Simulation summary

When Ga2NAs (P3m1) is calculated with MACE-MPA-0 (machine-learned potential), the lowest optical phonon at the zone centre (negative if imaginary) is 80.99 cm⁻¹.
When Mg3SSe2 (P3m1) is calculated with r2SCAN, the hole mass (harmonic mean over directions) is 0.655 m_e.
When MgSiO3 (C2/m) is calculated with revPBE+D3(BJ), the hole mass (harmonic mean over directions) is 2.686 m_e.
We ran rSCAN on GeSiCSn (R3m) (-1% [0001] uniaxial strain) and found that its calculated band gap is 0.0 eV.
We ran PBEsol on TaAlSr2O6 (P4/mmm) (-0.5% [100] uniaxial strain) and found that its lattice constant c is 7.803 Å, its density is 6.659 g/cm³, its mean distance to the nearest neighbour is 2.075 Å, its shortest distance from Sr to its first shell of neighbours is 2.577 Å, its longest distance from Sr to its first shell of neighbours is 2.962 Å and its mean transverse strain is 0.116 %.
We ran PET-OMat-S (machine-learned potential) on GeSi5C5Sn (P3m1) (+0.5% biaxial strain in the (0001) plane) and found that its energy relative to the unstrained cell is 0.514 meV/atom and its mean in-plane stress, positive in tension is 1.336 GPa.
We ran PET-OMat-S (machine-learned potential) on Ni3IrGe2Si2 (Pm) (biaxial ε∥ = +1.5%, (100) plane) and found that its volume is 14 Å³ per atom.
We ran vdW-DF-cx on HfTiSi2C4 (P3m1) (-3% biaxial strain in the (0001) plane) and found that its energy relative to the unstrained cell is 27.58 meV/atom and its mean in-plane stress, positive in tension is -12.46 GPa.
We ran PBEsol on HfSi5N8 (Pm) and found that its mean distance from the Hf site to its 4 nearest neighbours is 1.971 Å.
We ran PBE on VTa3Ti4C8 (C2/m) (+2.4% strain along the [001] axis, no transverse cell relaxation) and found that its energy relative to the unstrained cell is 9.047 meV/atom and its uniaxial stress, positive in tension is 12.07 GPa.
When GaLiS2 (P3m1) is calculated with LDA, the calculated band gap is 0.6 eV. Measurements on GaLiS2 (Pna21) find a band gap of 3.93 eV (300 K, optical absorption).
We ran WC on rock-salt SrS (Fm-3m) (+3% uniaxial strain along [001]) and found that its volume is 27 Å³ per atom. Experiment gives unstrained SrS (Fm-3m) a volume of 27.14 Å³/atom (diffraction).